tetragonal potassium azide / r²SCAN / volume per atom 16.2 Å3/atom; vs experiment: volume 16.62 Å³/atom (diffraction)
InGa2N2As [P3m1], neutral Ga vacancy (next to 4 N), 48-atom cell / GGA-PBEsol (remark: doubtful) / net μ_spin per cell 0.333 μ_B / largest atomic spin magnetic moment 0.037 μ_B
CdZnS2 [Pmc21] / GW (G₀W₀@PBEsol) / calculated min. direct gap 2.449 eV
Zr5Pb3Sb [P63/mcm] / r2SCAN+SOC / density of states within about 0.4 eV of the Fermi energy 0.476 states/eV per atom
Ti₃MoRh₂ [P4/mmm], (110) surface plane, 4.4 Å thick / HSE12s (remark: doubtful: it includes the strain energy of another functional's geometry) / surface energy 2.33 J/m2
La₈Ru₃Pt₂ [P1̄], neutral point defect Va_Ru (6-fold site), 26-atom host supercell / HSE06 / density of states within about 0.4 eV of the Fermi energy 0.618 states/eV per atom
RbCdSbBr₆ [P312] / optPBE-vdW / formation energy per atom -1.24 eV/atom
HfNiGe [Pnma], (010) surface plane, 9.6 Å thick / r²SCAN / density of states within about 0.2 eV of the Fermi energy 0.631 states/eV per atom
RhCo [P3m1] / vdW-DF-cx (remark: doubtful: it includes the strain energy of another functional's geometry) / formation energy per atom 0.08 eV/atom
Cs₅F₄Cl [C2/m] / WC / calculated VBM–CBM gap 5.04 eV
Cu3Au-type VPt₃ / WC / calculated VBM–CBM gap 0.00 eV
WMo₃STe₇ [P1] / DD-r2SCANH / calculated maximum gap around the Fermi energy 1.005 eV / calculated ε(lowest unoccupied) − ε(highest occupied) 1.005 eV
Y₃Ni₂CuAl₃ [P6̄2m] / GGA-PBEsol / formation energy per atom -0.55 eV/atom
AuBe5-type UNi₅, neutral point defect U_Ni (6-fold site), 24-atom host supercell / HSE06 / calculated ε(lowest unoccupied) − ε(highest occupied) 0.000 eV
Ca₄PdAu₂Ag [R3̄m], neutral point defect Va_Ag, 32-site supercell, all Δμ = 0 relative to the elemental phases / PET-MAD-S 1.6 (machine-learned potential) / formation enthalpy 0.44 eV
Sn₂GeSi [P3̄m1] / GGA-PBEsol / elastic-constant Debye temperature TD 228.9 K